Computed values

- SrGaP in P4/nmm, tetragonal: r2SCAN+rVV10 E_form -0.8 eV/atom
- HfSeTe in P6_3mc, hexagonal: optB88-vdW D(E) averaged from about 0.2 eV below to about 0.2 eV above E_F 0.163 states/eV per atom
- Na2ZnO2 in I4/mmm, tetragonal: OFR2 theoretical band gap E_g 1.8 eV
- L21 Co2FeSi, under uniaxial strain of -3.6% in the [001] direction: HSEsol D(E) averaged from about 0.2 eV below to about 0.2 eV above E_F 0.112 states/eV per atom, spin polarization around the Fermi energy 100 %, maximum local spin moment 3.282 μB, total energy per atom referenced to zero strain 12.77 meV/atom, longitudinal stress in uniaxial tension (+) or compression (−) -9.883 GPa; vs experimental value: unstrained Co2FeSi (L2_1 full Heusler, Fm-3m): ordered moment = 2.6 μB (for Fe, 300 K, XMCD at L2)
- Hf2PdAl3 in R-3m, rhombohedral, using the Hf2NiAl3 cell parameters: PBEsol D(E) averaged from about 0.2 eV below to about 0.2 eV above E_F 0.881 states/eV per atom, Drude plasma energy ħω_p averaged over directions 3.609 eV, intraband plasma energy for polarisation parallel to the basal plane 3.334 eV, intraband plasma energy for polarisation parallel to the c axis 4.105 eV, ⟨ρλ⟩ (orientational average) 15.11 10⁻¹⁶ Ω m², in-plane ρλ product 18.66 10⁻¹⁶ Ω m²
- ZrIr2Zn in Fm-3m, cubic, using the ZrCu2Zn cell parameters: r2SCAN average nearest-neighbor distance ⟨d_NN⟩ 2.668 angstrom, Ir-site bond length averaged over the 8 nearest neighbours 2.668 angstrom
- LaN2 in C2/c, monoclinic: r2SCAN D(E) averaged from about 0.2 eV below to about 0.2 eV above E_F 0.497 states/eV per atom, Drude plasma energy ħω_p averaged over directions 4.923 eV, ⟨ρλ⟩ (orientational average) 11.16 10⁻¹⁶ Ω m²
- Ba2CaPbTe4 in P2/m, monoclinic: r2SCAN+rVV10 E_form -1.6 eV/atom